Formula & Space group & Case & Theory & Remark & Result & expt. \\
\hline
In4O4SeS & P-6m2 & -0.5% biaxial strain in the (0001) plane & GGA-PBEsol & - & energy relative to the unstrained cell 0.584 meV/atom; mean in-plane stress, positive in tension -0.976 GPa & - \\
ordered In$_{0.5}$Ga$_{0.5}$Sb & P3m1 & - & SevenNet-l3i5 (machine-learned potential) & - & bulk modulus 34 GPa & - \\
ordered Sc$_{0.5}$In$_{0.5}$N & R-3m & - & GGA-PBE & - & bulk modulus 178 GPa & - \\
SnCuO$_{2}$ & P4mm & - & rVV10 & - & mean Fermi velocity 3.729 10⁵ m/s & - \\
InGaPAs & R3m & +0.75% (0001) biaxial strain & GGA-PBE & doubtful: so small a gap may close between the k-points & calculated band gap 0.10 eV & - \\
anatase-type SnO2 & I41/amd & - & r²SCAN & - & density 6.102 g/cm³; mean distance to the nearest neighbour 2.058 Å; lattice constant a 4.005 Å; lattice constant c 10.23 Å; shortest distance from Sn to another atom 2.058 Å & SnO2 (P42/mnm): density = 6.95 g/cm³ (298 K) \\
Ta$_{4}$Co$_{7}$Cu & C2/m & - & EAM (force field) & - & volume 13.1 Å³/atom & - \\
Cu$_{3}$Ti$_{4}$O$_{12}$ & Im-3 & - & r²SCAN & - & energy of formation -2.32 eV/atom & - \\
elpasolite Cs2KInF6 & Fm-3m & +3% shear strain between [110] and [001] & mBJ & - & mean electron mass 0.86 m_e & - \\
Cs$_{4}$InNbBr$_{12}$ & R-3m & uniaxially strained by -0.8% along [11-20] & PET-MAD-S 1.6 (machine-learned potential) & - & volume 35.7 Å³/atom & - \\
ordered ZnSe$_{0.5}$S$_{0.5}$ & P3m1 & uniaxially strained by -1% along [11-20] & r²SCAN+D3(BJ)-ATM & without LO-TO splitting & top optical phonon 339 cm-1 & - \\
α-GeTe & R3m & - & GGA-PBEsol & - & energy relative to the rocksalt structure -8.70 meV/atom & - \\
CuIn$_{2}$ & Fm-3m & - & GGA-PBEsol & - & energy of formation -0.03 eV/atom & - \\
HfZrGe$_{2}$O$_{8}$ & Cm & constrained to the HfZrTi$_{2}$O$_{8}$ lattice & GGA-PBEsol & - & mean electron mass 0.56 m_e & - \\
LuGaO$_{3}$ & P6$_{3}$/mmc & (0001)-plane biaxial strain: +1%, cell clamped out of plane & PET-OMAD-S (machine-learned potential) & - & lowest optical phonon at the zone centre (negative if imaginary) 65.53 cm⁻¹ & - \\
ZrNbNi$_{2}$Ge$_{2}$ & Pm & - & GGA-PBE & - & lattice constant a 6.470 Å; lattice constant b 3.816 Å; lattice constant c 11.03 Å; β of the conventional cell 90.40 ° & - \\
KPb2PCl2 & P-6m2 & at 2 GPa & GGA-PBEsol & - & lattice constant a 4.026 Å; lattice constant c 11.42 Å; density 5.750 g/cm³; mean distance to the nearest neighbour 2.942 Å; shortest distance from Cl to its first shell of neighbours 3.010 Å; longest distance from Cl to its first shell of neighbours 3.140 Å & - \\
Au4CuAgSn6 & P3m1 & +1% uniaxial strain along [0001] & revPBE & - & density of states within about 0.4 eV of the Fermi level 0.336 states/eV per atom & - \\
CuGaI4 & I-4 & +2.25% biaxial strain in the (001) plane, other dimensions held & PET-OMAD-S (machine-learned potential) & - & energy relative to the unstrained cell 1.390 meV/atom; mean in-plane stress, positive in tension 0.258 GPa & - \\
tetragonal lanthanum oxychloride & - & +3% (100) biaxial strain & PET-OMAD-S (machine-learned potential) & - & volume 20.4 Å³/atom & unstrained LaOCl (P4/nmm): volume = 19.46 Å³/atom (diffraction) \\
Mo3Si5C8 & P3m1 & +2% biaxial strain in the (10-10) plane & PET-OMAD-S (machine-learned potential) & - & energy relative to the unstrained cell 11.45 meV/atom; mean in-plane stress, positive in tension 8.327 GPa & - \\
BiSbSe$_{2}$Te & - & 2D form & GGA-PBE & - & electron affinity 4.84 eV & - \\
HfNb$_{2}$TiO$_{8}$ & Cmm2 & - & GGA-PBE & - & largest spin moment on one atom 0.479 μB & - \\
GeBi$_{2}$SeTe$_{3}$ & - & 2D form & LDA & - & mean in-plane Young's modulus of the sheet 92.43 N/m & - \\